Computed values

- gold bismuth telluride AuBiTe2 (P3m1): GGA-PBEsol lattice constant a 4.581 Å, lattice constant c 7.804 Å, density 7.739 g/cm³, mean distance to the nearest neighbour 2.802 Å
- zirconium tungsten oxide ZrWO5 (Pm), -1% biaxial strain in the (001) plane: GLLB-SC hole mass (harmonic mean over directions) 2.189 m_e
- niningerite (magnesium sulphide): PET-OMat-S (machine-learned potential) volume 18 Å³ per atom [expt.: volume 17.61 Å³/atom (diffraction)]
- Ti3W3Al2C4 (P3m1), on the lattice of Zr3W3Al2C4: optB86b-vdW computed band gap 0.0 eV
- calcium tin zinc selenide CaSn2ZnSe4 (P4mm): WC density of states within about 0.2 eV of the Fermi level 0.214 states/eV per atom
- bütschliite CaK2C2O6, -3% biaxial strain in the (10-10) plane, other dimensions held: DFT-LDA energy relative to the unstrained cell 11.59 meV/atom, mean in-plane stress, positive in tension -5.177 GPa
- lanthanum scandium aluminum oxide LaScAl2O6 (P-3m1): GGA-PBE hole mass (harmonic mean over directions) 1.742 m_e, shear modulus (Hill average) 66.98 GPa, Young's modulus (Hill average) 176.9 GPa, elastic constant C11 214.3 GPa, elastic constant C12 116.4 GPa
- TaCrC2 (P-6m2), at 5 GPa: GGA-PBE lattice constant a 3.551 Å, lattice constant c 4.199 Å, density 9.306 g/cm³, mean distance to the nearest neighbour 2.050 Å, shortest distance from Ta to its first shell of neighbours 2.050 Å, longest distance from Ta to its first shell of neighbours 2.100 Å
- Cd3SSeTe (P3m1), -1% biaxial strain in the (11-20) plane: GGA-PBEsol volume 29 Å³ per atom
- titanium vanadium silicide Ti3VSi4 (Pmmm): MACE-MPA-0 (machine-learned potential) (remark: without LO-TO splitting) top optical phonon 379 cm⁻¹
- cobalt hafnium oxide Co2HfO4 (P41): PBE+U energy of formation -2.4 eV per atom
- potassium thallium aluminum fluoride KTlAl2F8 (Cmmm), +1% biaxial strain in the (001) plane: GGA-PBEsol hole mass (harmonic mean over directions) 1.422 m_e, energy relative to the unstrained cell 0.636 meV/atom, mean in-plane stress, positive in tension 1.259 GPa
- ordered W0.5Mo0.5O3 (P21), +2% uniaxial strain along [100]: GGA-PBE (remark: doubtful) mean electron mass 0.43 electron masses
- Ba8Sb2AsP (Amm2): MACE-MPA-0 (machine-learned potential) energy of formation -0.8 eV per atom
- ruthenium cobalt boride RuCoB2 (P21/m), on the lattice of FeCoB2: GGA-PBEsol mean distance to the nearest neighbour 1.943 Å, mean distance from the Ru site to its 7 nearest neighbours 2.115 Å
- LiPt6Zn (P4/mmm): revPBE density of states within about 0.2 eV of the Fermi level 0.689 states/eV per atom